Simulation summary

- Sc2HfCu in No. 123: MACE-MPA-0 (machine-learned potential) cell volume per atom 20.0 Å3/atom
- RbNaLi2Te2 in No. 99: PET-OMat-S (machine-learned potential) cell volume per atom 31.0 Å3/atom
- ilmenite NaNbO3, +2% biaxial strain in the (0001) plane: DFT-PBEsol cell volume per atom 13.2 Å3/atom [experiment: unstrained NaNbO3 (R-3): volume = 12.83 Å³/atom (diffraction)]
- Ti3Ru in No. 63: hybrid DFT (HSE06) cell volume per atom 15.5 Å3/atom
- NbPd2 in No. 71: DFT (LDA) cell volume per atom 14.9 Å3/atom
- Ta2CB in P-6m2: HSE03 cell volume per atom 13.6 Å3/atom
- Cd3Hg3S4Se2 in No. 156: DFT-PBEsol cell volume per atom 26.2 Å3/atom
- BaYLiAg in No. 139: SCAN+rVV10 cell volume per atom 28.9 Å3/atom
- CuAg in Pmmn: r2SCAN-L cell volume per atom 14.9 Å3/atom
- Ta2ZnAl in Amm2, +1% biaxial strain in the (001) plane: BEEF-vdW cell volume per atom 16.8 Å3/atom
- Ba4O3 in No. 215, +2.4% biaxial strain in the (111) plane: r2SCAN+D3(BJ) cell volume per atom 32.1 Å3/atom
- AgInSe2 in No. 166, +0.75% uniaxial strain along [1-100]: hybrid DFT (HSE06) cell volume per atom 23.0 Å3/atom [experiment: unstrained AgInSe2 (I-42d): volume = 27.27 Å³/atom (diffraction)]
- VPt5 in No. 123: DFT (r2SCAN) cell volume per atom 14.9 Å3/atom
- Al4NAs3 in No. 38, +2% biaxial strain in the (010) plane: hybrid DFT (HSE06) cell volume per atom 19.7 Å3/atom
- CaNbNO2 in No. 99: rSCAN cell volume per atom 13.6 Å3/atom
- Sn2Si3 in No. 44: hybrid DFT (HSE06) cell volume per atom 25.5 Å3/atom